formula	symmetry	case	functional	remark	result	experiment
sulfur	P3_121	-	PBE	doubtful	a 5.171 Å	-
GeSi2C2Sn	Cm	-0.75% isotropic strain within the (100) plane	PBE	-	a 11.52 Å; b 3.459 Å; unit-cell parameter c 5.063 Å; density 4.901 g cm⁻³; avg. NN distance r_NN 2.030 Å; minimum first-shell distance around Si 1.898 Å	-
Ag5CuSn2	Pmm2	+1% uniaxial strain along [010]	r2SCAN	-	a 4.722 Å; b 5.954 Å; unit-cell parameter c 5.163 Å; density 9.612 g cm⁻³; avg. NN distance r_NN 2.896 Å; minimum first-shell distance around Sn 2.871 Å	-
TaCoAl2 intermetallic	Fmmm	ε_[010] = -1.6%, uniaxial	PBEsol	-	a 5.346 Å; b 5.282 Å; unit-cell parameter c 8.071 Å; density 8.564 g cm⁻³; avg. NN distance r_NN 2.641 Å; minimum first-shell distance around Al 2.641 Å	-
lanthanum yttrium aluminum oxide LaYAl2O6	I-42m	-	PBE	-	a 5.317 Å; unit-cell parameter c 7.601 Å; density 5.838 g cm⁻³; avg. NN distance r_NN 2.012 Å	-
rubidium copper cobalt oxide RbCu2CoO3	Pnma	-	PBE+U	-	a 9.060 Å; b 7.721 Å; unit-cell parameter c 7.812 Å	-
Fe2IrCu5 intermetallic	I4/mmm	at 8 GPa	PBE	-	a 5.119 Å; unit-cell parameter c 7.296 Å; density 10.80 g cm⁻³; avg. NN distance r_NN 2.560 Å; mean Cu-site bond distance (CN = 12) 2.566 Å	-
TmCo9Sn4 intermetallic	I4/mcm	-	PBE	-	a 8.322 Å; unit-cell parameter c 12.19 Å	-
Zn5S3Se2	R3m	-	PBE	-	a 3.931 Å; unit-cell parameter c 48.27 Å; density 4.481 g cm⁻³; avg. NN distance r_NN 2.388 Å; minimum first-shell distance around Zn 2.353 Å; maximum distance from Zn to its first-shell neighbors 2.488 Å	-
FeCoPtNi intermetallic	Pmmm	+0.8% isotropic strain within the (001) plane	PBE	-	a 3.670 Å; b 3.685 Å; unit-cell parameter c 3.712 Å; density 12.19 g cm⁻³; avg. NN distance r_NN 2.600 Å; minimum first-shell distance around Pt 2.600 Å	-
Ca2In3As3	P4mm	-0.5% uniaxial strain along [110]	PBEsol	-	a 4.419 Å; unit-cell parameter c 9.438 Å; density 5.851 g cm⁻³; avg. NN distance r_NN 2.967 Å; minimum first-shell distance around Ca 3.007 Å; maximum distance from Ca to its first-shell neighbors 3.591 Å	-
Ti3VO8	Immm	-	PBE	-	a 5.889 Å; b 6.532 Å; unit-cell parameter c 6.562 Å; density 4.244 g cm⁻³; avg. NN distance r_NN 1.943 Å; minimum first-shell distance around O 1.925 Å	-
ZrNb7 intermetallic	P2/m	-2.25% isotropic strain within the (100) plane	PBEsol	-	a 2.993 Å; b 9.029 Å; unit-cell parameter c 5.329 Å; density 8.682 g cm⁻³; avg. NN distance r_NN 2.750 Å; minimum first-shell distance around Nb 2.720 Å	-
Pt4S3Se5	P3m1	-1.2% isotropic strain within the (0001) plane	r²SCAN+D3(BJ)	-	a 3.613 Å; unit-cell parameter c 21.45 Å; density 8.707 g cm⁻³; avg. NN distance r_NN 2.454 Å; minimum first-shell distance around Se 2.482 Å; maximum distance from Se to its first-shell neighbors 2.492 Å	-
strontium niobium titanium oxide Sr2NbTiO6	P4/mmm	ε_[001] = -1.6%, uniaxial	PBE	-	a 4.019 Å; unit-cell parameter c 7.887 Å; density 5.371 g cm⁻³; avg. NN distance r_NN 2.136 Å; minimum first-shell distance around O 1.959 Å; maximum distance from O to its first-shell neighbors 2.009 Å	-
Fe12Pt3Pd	I4/mmm	+2% uniaxial strain along [001]	PBEsol	-	a 5.137 Å; unit-cell parameter c 15.03 Å; density 11.40 g cm⁻³; avg. NN distance r_NN 2.568 Å; minimum first-shell distance around Fe 2.568 Å; maximum distance from Fe to its first-shell neighbors 2.620 Å	-
LiIrAu	Imma	-3.6% uniaxial strain along [100]	PBEsol	-	a 4.699 Å; unit-cell parameter c 7.918 Å; density 12.95 g cm⁻³; avg. NN distance r_NN 2.631 Å; minimum first-shell distance around Ir 2.349 Å; maximum distance from Ir to its first-shell neighbors 2.676 Å	-
LiAlW2O8	P2	-1.5% biaxial strain in the (100) plane	PBE	-	a 4.638 Å; b 5.570 Å; unit-cell parameter c 4.825 Å; density 7.055 g cm⁻³; avg. NN distance r_NN 1.868 Å; minimum first-shell distance around O 1.811 Å	-
Ba2Hf2O5S	Pmmm	at 3 GPa	PBE	-	a 4.147 Å; b 4.728 Å; unit-cell parameter c 8.337 Å; density 7.556 g cm⁻³; avg. NN distance r_NN 2.274 Å; minimum first-shell distance around O 2.051 Å	-
α-MoSi2	I4/mmm	+1.2% uniaxial strain along [001]	PBE	-	a 3.211 Å; unit-cell parameter c 7.969 Å; density 6.151 g cm⁻³; avg. NN distance r_NN 2.622 Å; minimum first-shell distance around Mo 2.622 Å; maximum distance from Mo to its first-shell neighbors 2.672 Å	unstrained MoSi2 (C11b, I4/mmm): density = 6260 kg/m³; unstrained MoSi2 (MoSi2 type (C11b), I4/mmm): a = 3.21, c = 7.88 Å
gallium aluminum nitride GaAlN2	Cm	+1.2% isotropic strain within the (001) plane	PBE	-	a 11.79 Å; b 3.211 Å; unit-cell parameter c 7.467 Å; density 4.554 g cm⁻³; avg. NN distance r_NN 1.930 Å; minimum first-shell distance around N 1.906 Å	-
Heusler InAg2Li	-	-	PBEsol	-	a 6.506 Å; density 8.139 g cm⁻³; avg. NN distance r_NN 2.817 Å	a = 6.57 Å (290 K, X-ray powder diffraction)
YGa2 intermetallic	P6/mmm	ε_[0001] = +3%, uniaxial	r2SCAN	-	a 4.159 Å; unit-cell parameter c 4.265 Å; density 5.935 g cm⁻³; avg. NN distance r_NN 2.671 Å; minimum first-shell distance around Ga 2.401 Å; maximum distance from Ga to its first-shell neighbors 2.401 Å	unstrained YGa2 (P6/mmm): a = 4.211, c = 4.112 Å (diffraction)
niobium-tin	Pm-3m	-0.5% isotropic strain within the (111) plane	r2SCAN	-	a 4.204 Å; density 8.886 g cm⁻³; avg. NN distance r_NN 2.963 Å; minimum first-shell distance around Nb 2.963 Å; maximum distance from Nb to its first-shell neighbors 2.981 Å; lattice strain Δd/d_0 of the (111) planes 0.413 %	unstrained Nb3Sn (Cr3Si type, Pm-3n): density = 8.95 g/cm³
bismuth vanadium sulfide BiVS4	P2/m	ε_[010] = +1.5%, uniaxial	PBE+D3(BJ)	-	a 5.245 Å; b 3.559 Å; unit-cell parameter c 6.559 Å; density 5.273 g cm⁻³; avg. NN distance r_NN 2.421 Å; minimum first-shell distance around Bi 2.719 Å	-
vanadium rhenium sulfide V3ReS8	P-6m2	at 0.5 GPa	PBE+D3(BJ)	-	a 3.138 Å; unit-cell parameter c 22.89 Å; density 5.066 g cm⁻³; avg. NN distance r_NN 2.351 Å; mean V-site bond distance (CN = 6) 2.340 Å	-
titanium bismuth aluminum oxide TiBi2AlO6	R-3	-1.2% isotropic strain within the (0001) plane	PBEsol	-	a 5.474 Å; unit-cell parameter c 13.04 Å; density 8.665 g cm⁻³; avg. NN distance r_NN 2.016 Å; minimum first-shell distance around Ti 1.988 Å; maximum distance from Ti to its first-shell neighbors 1.988 Å	-
OsNi2Sn7 intermetallic	Fmm2	-	PBE	-	a 9.462 Å; b 13.39 Å; unit-cell parameter c 13.26 Å	-
manganese diboride	P6/mmm	at 10 GPa	PBEsol	-	a 2.961 Å; unit-cell parameter c 2.826 Å; density 5.924 g cm⁻³; avg. NN distance r_NN 1.879 Å; minimum first-shell distance around B 1.710 Å; maximum distance from B to its first-shell neighbors 1.710 Å	MnB2 (AlB2 type, P6/mmm) at ambient pressure: a = 3.007, c = 3.037 Å; MnB2 (hexagonal, P6/mmm) at ambient pressure: density = 5.3 g/cm³ (298 K)
HoMo3Ni9	Imm2	-	PBE	-	a 4.703 Å; b 8.490 Å; unit-cell parameter c 8.494 Å	-
GaBN2	P-6m2	-	r²SCAN+rVV10	-	a 2.931 Å; unit-cell parameter c 6.182 Å; density 3.919 g cm⁻³; avg. NN distance r_NN 1.692 Å	-
trirutile zinc tantalate	-	ε_[110] = -2.4%, uniaxial	PBE	-	a 4.739 Å; unit-cell parameter c 9.358 Å; density 8.271 g cm⁻³; avg. NN distance r_NN 2.001 Å; minimum first-shell distance around O 1.974 Å; maximum distance from O to its first-shell neighbors 2.184 Å	-